Calculated properties

Compound	Symmetry	System	Theory	Computed band gap [eV]	observed
MnFe4 (010) surface	Fmmm	5.9 Å film	PBEsol+DMFT	0.00	-
MgZn3O4	Cmcm	-	HSE06 hybrid DFT	3.20	MgZn3O4 (alloy, P63mc): band gap = 3.83 eV (film, optical absorption)
K2PdS2	Pbam	(100) surface, 10.2 Å film	HISS	1.68	-
pseudobrookite Ga2TiO5	-	-	HSE06 hybrid DFT	4.60	-
CaTiF6 (100) surface	C2/m	4.1 Å film	DFT (PBEsol)	4.61	-
TlCuZrSe3 (110) surface	Cmcm	7.4 Å film	HSE06 hybrid DFT	2.01	-
CaAg2In (10-10) surface	P6_3/mmc	8.2 Å film	HSE06 hybrid DFT	0.00	-
Pt2Te (0001) surface	P6_3/mmc	4.3 Å film	HSE06 hybrid DFT	0.00	-
MgZn5STe5	Pm	-	B1WC	1.89	-
VHfNbC3 (11-20) surface	P3m1	7.8 Å film	HSE06 hybrid DFT	0.00	-
PuB2C	R-3m	-	PBEsol+SOC	0.00	band gap = 0 eV (a metal, no gap)
ZrTi2C3 (110) surface	I4/mmm	6.7 Å film	BEEF-vdW	0.00	-
BaNi2Si	-	(100) film, about 10 Å thick, with Sr for the outermost Ba	optPBE-vdW	0.00	-
CaYSeS	R3m	-	HSE06 hybrid DFT	0.00	-
Sc5GeTe4	I4/m	-	DFT (PBEsol)	0.00	-
CsTlZn2Sb2	P-3m1	(11-20) surface, 6.8 Å film	HISS	1.00	-